First-principles data

At the revPBE level, D022 Ni3V shows an atomic volume of 11.4 Å3/atom. As measured, it has a volume of 11.31 Å³/atom (diffraction). At the MS2 level, NbI5 (#2) shows an atomic volume of 42.0 Å3/atom. Experimentally, it has a volume of 37.95 Å³/atom (diffraction). At the r²SCAN+D4 level, Hg3Bi2S2Cl8 (#12) shows an atomic volume of 26.8 Å3/atom. In experiments on it, the volume is 26.40 Å³/atom (293 K, diffraction). At the DFT (LDA) level, β-FeB (Pnma) shows an atomic volume of 7.5 Å3/atom. As measured, it has a volume of 8.23 Å³/atom (300 K, diffraction). According to PBE+U, Cr2SiO4 (Fddd) has an atomic volume of 11.6 Å3/atom. Experiment gives Cr2SiO4 (Fddd) a volume of 10.89 Å³/atom (diffraction). At the revTPSS level, marcasite-type RuP2 shows an atomic volume of 14.3 Å3/atom. When it is measured, the volume is 14.42 Å³/atom (diffraction). At the HSE06+D3 level, ZnEr2BaO5 (#62) shows an atomic volume of 13.1 Å3/atom. As measured, it has a volume of 13.70 Å³/atom (diffraction). At the DFT (PBEsol) level, PbTlI3 (#63) shows an atomic volume of 39.6 Å3/atom. Experiment gives it a volume of 40.81 Å³/atom (diffraction). According to DFT (r2SCAN), demicheleite-(Br) (BiSBr) has an atomic volume of 28.8 Å3/atom. Experiment gives BiSBr (Pnma) a volume of 26.00 Å³/atom (diffraction). At the PBE0 level, NaCl-type YbSe shows an atomic volume of 26.5 Å3/atom. In experiments on it, the volume is 22.67 Å³/atom (diffraction). According to r²SCAN0, chalcopyrite InCuSe2 has an atomic volume of 24.4 Å3/atom. In the lab, it shows a volume of 24.24 Å³/atom (diffraction). According to hybrid DFT (HSE06), carobbiite (KF) has an atomic volume of 19.3 Å3/atom. In experiments on it, the volume is 19.11 Å³/atom (diffraction). According to rev-vdW-DF2, hcp Hf (P63/mmc) has an atomic volume of 21.9 Å3/atom. In the lab, Hf (P63/mmc) shows a volume of 22.35 Å³/atom (diffraction). According to HSE06+D3, B2 ZnCu has an atomic volume of 12.2 Å3/atom. Experiment gives it a volume of 12.77 Å³/atom (diffraction). According to OFR2, D022 TaAl3 (I4/mmm) has an atomic volume of 15.5 Å3/atom. In experiments on TaAl3 (I4/mmm), the volume is 15.75 Å³/atom (293 K, diffraction). According to DFT (LDA), wolframite-type WMgO4 has an atomic volume of 10.6 Å3/atom. Experiment gives it a volume of 10.98 Å³/atom (diffraction).